tetragonal FeTe, freestanding sheet, 2L by DFT-LDA => net moment 1.00 μB/atom
Rh2CoNiTi4 [P4/mmm, tetragonal] by GGA-PBEsol => net moment 0.14 μB/atom
CoCuAl2 [P4/mmm] by GGA-PBEsol => net moment 0.08 μB/atom
ScBi2FeO6 [R3, rhombohedral] by GGA-PBEsol (remark: not the ground state) => net moment 0.50 μB/atom
spinel GeFe2O4 by GGA-PBEsol => net moment 1.14 μB/atom
Fe3Pt, (111)-cut slab, roughly 9 Å in thickness, outermost Fe sites occupied by Mn by GGA-PBEsol => net moment 2.54 μB/atom
CdMnTe2 [P312] by DFT-LDA (remark: not the ground state) => net moment 1.16 μB/atom
CrOCl [Pmmn], sheet, 1 layer by HSE => net moment 1.00 μB/atom
NiAs-type CrSb, (10-10) face, thickness t = 13.9 Å by r²SCAN (remark: doubtful: a reported test of magnetic order or of stability may not show what is said of it) => net moment 1.53 μB/atom
CoMnAs2 [Pmn21, orthorhombic] by DFT-LDA => net moment 0.29 μB/atom
Co5Ag2 [C2/m] by GGA-PBE => net moment 1.21 μB/atom
Fe2PtNi [Pmmm, orthorhombic], (1 1 0) face, thickness t = 4.2 Å by DFT-LDA => net moment 1.71 μB/atom
CoCu2 [I4/mmm, tetragonal], (0 0 1) face, thickness t = 11.0 Å by GGA-PBEsol => net moment 0.53 μB/atom
TiCrSb2 [P-3m1, trigonal], (11-20) face, thickness t = 8.1 Å by GGA-PBEsol => net moment 0.75 μB/atom
Cr3PtSe8, freestanding sheet by GGA-PBE => net moment 0.57 μB/atom
NiAl, (110)-cut slab, roughly 8 Å in thickness, outermost Al sites occupied by Fe by vdW-DF => net moment 0.89 μB/atom
TiVO4 [I-4m2, tetragonal] by GGA-PBEsol => net moment 0.16 μB/atom
VSn2S6 [C2/m, monoclinic], freestanding sheet, 1L by DFT-LDA => net moment 0.11 μB/atom
L10 NiFe [P4/mmm] by DFT-LDA => net moment 1.62 μB/atom; vs lab value: Fe0.5Ni0.5 (alloy, Fm-3m): saturation moment per atom 1.69 μB (experimental value quoted from Swartzendruber et al.)
FeNi6 [C2/m, monoclinic] by GGA-PBE => net moment 0.91 μB/atom
CuCrS2 [R3m, rhombohedral], (11-20) face, thickness t = 5.3 Å by GGA-PBE => net moment 0.75 μB/atom
PrHg2 [P6/mmm, hexagonal], (11-20) face, thickness t = 5.1 Å by GGA-PBE (remark: not the ground state) => net moment 1.07 μB/atom
LaMn2Ge2 [I4/mmm], (101) surface, 7.5 Å film by GGA-PBEsol => net moment 0.95 μB/atom
VTaO4 [I41md, tetragonal] by GGA-PBEsol => net moment 0.33 μB/atom
CeB6 [Pm-3m, cubic] by GGA-PBE => net moment 0.09 μB/atom
CoFe [Cmme, orthorhombic], (0 1 0) face, thickness t = 5.9 Å by GGA-PBE => net moment 2.20 μB/atom
FeNiB, (010)-cut slab, approximately 8 Å in thickness, {100}-oriented in the parent tetragonal frame, manganese in place of the outermost iron by r²SCAN => net moment 1.02 μB/atom
VSnS4 [P2/m], sheet, 1 layer by PBE+D3(BJ) => net moment 0.13 μB/atom
VCrO2Cl2 [Pmm2, orthorhombic], freestanding sheet, 1L by LDA+U => net moment 0.83 μB/atom
L12 Fe3Pd [Pm-3m, cubic], (1 1 1) face, thickness t = 4.3 Å by GGA-PBE => net moment 2.17 μB/atom
ZrCrRu2 [P4/mmm, tetragonal] by GGA-PBE => net moment 0.57 μB/atom
MnSe2, (001)-cut slab, roughly 9 Å in thickness, outermost Se sites occupied by Te by GGA-PBE => net moment 1.01 μB/atom